Simulation summary

Compound & Symmetry & Case & Functional & Remark & Result & experiment \\
\hline
quartz-type GeO₂ (101̄1) surface & - & 10.5 Å thick film & HSE06@PBE & - & theoretical direct band gap 2.701 eV & bulk GeO2 (hexagonal, quartz type, P3121): band gap = 6.6 eV \\
rhombohedral C1 Ge4 Si5 & R3m & - & PET-OMAD-S (machine-learned potential) & - & lowest Γ-point phonon frequency excluding acoustic modes (imaginary reported as negative) 55.82 cm-1 & - \\
monoclinic Ga1 In5 Sb6 & Cm & - & SevenNet-l3i5+D3(BJ) (machine-learned potential) & - & transverse acoustic velocity v_T in polycrystalline form 1.482 km s⁻¹; θ_D from the mean sound velocity 153.4 K & - \\
Al2GaP2As & P3m1 & (11-20) surface, 7.9 Å film & r2SCAN meta-GGA & - & theoretical band gap 1.57 eV & - \\
trigonal Al1 Cu2 In1 O4 & P3̄m1 & - & PBE+D3(BJ) & doubtful & hole conductivity effective mass (directional harmonic mean) 3.193 m_e & - \\
tetragonal Al1 O4 Ta1 & I4₁md & - & DFT (PBE) & - & formation energy from the elements -2.87 eV atom⁻¹ & - \\
tetragonal Bi1 Ga1 (100) surface & P4/nmm & 4.7 Å thick film & DFT (PBEsol) & - & theoretical band gap 0.00 eV & - \\
rhombohedral Ga1 Lu3 O6 & R3̄ & - & SevenNet-l3i5 (machine-learned potential) & - & single-crystal elastic constant C44 63.40 GPa; highest zone-center phonon frequency of the computed cell 626.3 cm-1; polycrystalline Poisson's ratio ν (Hill average) 0.316; polycrystalline P-wave velocity 5.318 km s⁻¹; transverse acoustic velocity v_T in polycrystalline form 2.758 km s⁻¹; θ_D from the mean sound velocity 391.7 K & - \\
monoclinic Hf1 O4 Ti1 & P2₁/m & neutral Hf vacancy (V_Hf), vs. pure elements, 24 atoms/cell & DFT (PBE) & doubtful: it includes the strain energy of another functional's geometry & energy of formation 12.77 eV & - \\
tetragonal Au1 Li2 Ni1 O4 & I4̄m2 & - & DFT (PBE) & - & volume 9.9 Å^3/atom & - \\
AgCuIn4 & I422 & - & r2SCAN meta-GGA & - & density of states N(E) averaged over approximately E_F ± 0.4 eV 0.384 states/eV per atom & - \\
SnSi2O6 & C2/c & - & DFT (PBE) & - & lattice constant a 9.847 Å; unit cell dimension b 9.028 Å; lattice parameter c 5.415 Å; density ρ 3.965 g/cm³; average distance from each atom to its closest neighbor 1.675 Å; conventional unit cell angle β 109.5 ° & - \\
hexagonal Nb1 Re1 Si1 (101̄0) surface & P6̄2m & 17.8 Å thick film & DFT (PBE) & - & average distance from each atom to its closest neighbor 2.528 Å; slab thickness d between the centres of the outermost atoms 16.23 Å; minimum atomic pair distance r_min 2.366 Å & - \\
monoclinic Cl1 Cu3 S3 Te1 & Cm & (101̄0) biaxial strain, ε_∥ = -1.6% & LAK & - & theoretical widest gap in the density of states around E_F 1.062 eV; theoretical E_LUMO − E_HOMO 1.062 eV & - \\
Li4H8O4Br3Cl & Pm & Ni substituting for Li (site 3 of 3), 25% Ni & PBE+U & - & M_tot per cell 1 μB; largest local magnetic moment (spin contribution) 0.950 μB & - \\
tetragonal Cu2 Sc1 & I4/mmm & Li substituting for Cu (Li_Cu), on 1 of 18 sublattice sites & DFT (PBE) & - & substitutional energy 0.51 eV & - \\
trigonal C1 Ge1 Si1 & P3m1 & neutral Si on the C site (Si_C) (next to 1 Ge and 3 Si), vs. pure elements, 24 atoms/cell & r2SCAN meta-GGA & doubtful: it includes the strain energy of another functional's geometry & energy of formation 1.16 eV & - \\
tetragonal C3 Ta2 Zr1 (001) surface & I4/mmm & 6.8 Å thick film & DFT (PBEsol) & - & density of states N(E) averaged over approximately E_F ± 0.2 eV 0.253 states/eV per atom & - \\
trigonal Hf2 S5 Se1 Zr1 & P3m1 & Cl substituting for Se (Cl_Se), on 1 of 4 sublattice sites & DFT-LDA & doubtful: it includes the strain energy of another functional's geometry & substitutional energy -0.97 eV & - \\
monoclinic Hf2 S6 Ti1 & C2/m & freestanding sheet, 2-layer-thick film & PBE+D3(BJ) & - & energy of cleavage 0.45 J/m2 & - \\
tetragonal Mo1 O6 Te1 & P4mm & - & LAK & doubtful & hole conductivity effective mass (directional harmonic mean) 1.437 m_e & - \\
Ga5 In1 Se1 Te5 & - & freestanding sheet & r2SCAN meta-GGA & doubtful & electron affinity 3.89 eV & - \\
monoclinic In2 Se1 Te1 & Cm & freestanding sheet, 1L & r²SCAN+rVV10 & - & theoretical direct band gap 1.906 eV & - \\
trigonal Ge6 Pb2 Si3 Sn1 (101̄0) surface & P31m & 6.2 Å thick film & DFT-LDA & - & theoretical band gap 0.00 eV & - \\
N1 Ta1 & - & (112̄0) surface slab, thickness ≈ 10 Å, V substituted for the outermost Ta & r2SCAN meta-GGA & - & work function 3.90 eV & - \\
chalcopyrite CuAlSe2 & I-42d & (110) surface, 10.0 Å film & DFT-LDA & - & electron affinity 4.39 eV & - \\
orthorhombic Hf1 La2 O7 Zr1 & Imma & - & revPBE & doubtful: it includes the strain energy of another functional's geometry & formation energy from the elements -3.54 eV atom⁻¹ & - \\
monoclinic C3 Ge1 Si6 & Cm & Ga substituting for C (Ga_C) (site 1 of 3), on 1 of 9 sublattice sites & DFT (PBEsol) & - & lattice constant a 5.877 Å; unit cell dimension b 3.396 Å; lattice parameter c 14.73 Å; average bond length at the dopant site (4 nearest neighbors) 2.298 Å; per-atom volume change ΔV/V_0 6.229 % & - \\
rhombohedral Al2 Ga2 Lu3 O12 Sc1 & R3 & - & r2SCAN meta-GGA & doubtful: the cell and its end members may not have kept one structure & mixing energy relative to Lu₂GaAlO₆ and Sc₂GaAlO₆ in the R3 structure 5.585 meV atom⁻¹ & - \\
MnP-type MoAs & - & - & PET-MAD-S 1.6 (machine-learned potential) & - & volume 16.4 Å^3/atom & - \\
tetragonal Ba2 Cu1 O6 W1 & I4/m & - & DFT (PBE) & - & density ρ 7.378 g/cm³; average distance from each atom to its closest neighbor 2.121 Å; lattice constant a 5.584 Å; lattice parameter c 8.923 Å; mean interatomic distance between barium and its 8 nearest neighbouring atoms 2.866 Å & a = 5.567, c = 8.629 Å (powder XRD) \\
trigonal B1 Ga1 In1 P3 (112̄0) surface & P3m1 & 3.7 Å thick film & HSEsol & - & theoretical band gap 2.34 eV & - \\